C11b NbSi2, +1% biaxial strain in the (001) plane
functional: DFT-LDA
calculated band gap Eg: 0.0 eV
measured: unstrained NbSi2 (P6222): band gap 0 eV (a metal, no gap)

orthorhombic Nb2O5 (Pbam, no. 55), +1.5% biaxial strain in the (001) plane, other dimensions held
functional: HSE
calculated band gap Eg: 3.8 eV
measured: unstrained Nb2O5 (orthorhombic T-phase, Pbam): band gap 3.42 eV (powder, UV-vis spectroscopy)

orthorhombic SnGeSeTe (Pmn21, no. 31), +1% uniaxial strain along [001]
functional: HSE06@PBE
calculated band gap Eg: 0.6 eV

tetragonal VMnLa2O6 (P4/mmm, no. 123)
functional: vdW-DF-cx
calculated band gap Eg: 0.0 eV

CuAu-ordered GaAlAs2, -1.5% biaxial strain in the (110) plane
functional: PBE+D3
calculated band gap Eg: 1.0 eV

MgCdTi2O6 (R3), +2.4% uniaxial strain along [1-100]
functional: PBE0
calculated band gap Eg: 5.5 eV

hexagonal NbVC2 (P-6m2, no. 187), at 10 GPa
functional: DFT-LDA
calculated band gap Eg: 0.0 eV

Cu2InGaO4 (P-3m1), +2.25% shear strain between [1-100] and [0001]
functional: HSE
calculated band gap Eg: 1.9 eV

10H-SiC (P3m1, no. 156), at 15 GPa
functional: DFT-LDA
calculated band gap Eg: 2.0 eV
measured: SiC (4H, P63mc) at ambient pressure: band gap 3.27 eV (indirect)

tetragonal SrTiO3 (I4/mcm)
functional: GGA-PBEsol
calculated band gap Eg: 2.0 eV
measured: band gap 3.26 eV (perovskite, single crystal, 3 K, optical absorption)

WMoS2Se2 (Pm)
functional: DFT-LDA
calculated band gap Eg: 0.7 eV
measured: WMoS2Se2 (alloy, P63/mmc): optical gap 1.74 eV (nanostructure, UV-Vis absorbance)

trigonal Al2InBP4 (P3m1, no. 156), +1.5% uniaxial strain along [0001], other dimensions held
functional: HSE06@PBE
calculated band gap Eg: 1.0 eV